According to DFT-PBEsol, chalcopyrite AgGaSe2 has a bulk modulus K of 60 GPa. In the lab, it shows a bulk modulus of 54.8 GPa (chalcopyrite). At the r²SCAN+rVV10 level, chalcopyrite CuGaSe2 shows a bulk modulus K of 73 GPa. In the lab, CuGaSe2 (I-42d) shows a bulk modulus of 71 GPa (chalcopyrite). According to rev-vdW-DF2, MgAl2O4 spinel (Fd-3m) has a bulk modulus K of 187 GPa. Experimentally, MgAl2O4 (Fd-3m) has a bulk modulus of 202 GPa (spinel, adiabatic). At the optB86b-vdW level, C (Fd-3m) shows a bulk modulus K of 437 GPa. In the lab, it shows a bulk modulus of 443 GPa (diamond, polycrystal, CVD diamond). According to r²SCAN+rVV10, Reuss's bound at 300 K, alpha-Mg3Bi2 has a bulk modulus K of 39 GPa. When it is measured, the bulk modulus is 37 GPa (trigonal CaAl2Si2-type, 300 K, equation of state fit to powder XRD). According to revPBE+D3, Reuss's bound, as under hydrostatic pressure, Ca2N (R-3m) has a bulk modulus K of 36 GPa. Experiment gives it a bulk modulus of 48.9 GPa (powder, synchrotron XRD in a diamond anvil cell without pressure medium). At the DFT-HSE06 level, hexagonal Ti2CS (P6_3/mmc) shows a bulk modulus K of 199 GPa. Experimentally, it has a bulk modulus of 191 GPa (MAX phase). At the HSE06, Reuss's bound, as under hydrostatic pressure level, antiferroelectric KCN shows a bulk modulus K of 16 GPa. In experiments on KCN (cubic, Fm-3m), the bulk modulus is 14.3 GPa (single crystal, 298 K, derived from single-crystal elastic constants). According to vdW-DF3-opt2, Reuss's bound, as under hydrostatic pressure, delafossite CoPdO2 has a bulk modulus K of 211 GPa. In the lab, CoPdO2 (R-3m) shows a bulk modulus of 224 GPa (3-layer polytype, powder, high-pressure XRD to 10 GPa). At the BEEF-vdW level, CdCr2Se4 spinel shows a bulk modulus K of 60 GPa. In experiments on CdCr2Se4 (Fd-3m), the bulk modulus is 81 GPa (powder, 300 K, synchrotron XRD in helium). According to PET-MAD, Reuss's bound at 300 K, on a structure that the potential relaxed and DFT didn't, scheelite-type BaWO4 (I41/a) has a bulk modulus K of 58 GPa. When BaWO4 (I41/a) is measured, the bulk modulus is 57 GPa (scheelite, powder x-ray diffraction under pressure). At the vdW-DF3-opt2 level, AlB2-type ScB2 shows a bulk modulus K of 197 GPa. When it is measured, the bulk modulus is 196 GPa (powder, high-pressure X-ray diffraction). At the r²SCAN, Reuss's bound, as under hydrostatic pressure level, monoclinic LiN3 (C2/m) shows a bulk modulus K of 34 GPa. Experimentally, it has a bulk modulus of 19.1 GPa (equation of state). According to optB88-vdW, hexagonal HoMnO3 (P6_3cm) has a bulk modulus K of 164 GPa. At the r²SCAN0 level, CaTi2O4-type MgCr2O4 shows a bulk modulus K of 218 GPa. Experimentally, it has a bulk modulus of 185.4 GPa (with its pressure derivative fixed at 4, by x-ray diffraction under pressure). At the MS2 level, siderite (FeCO3) shows a bulk modulus K of 166 GPa. Experiment gives FeCO3 (R-3c) a bulk modulus of 117 GPa.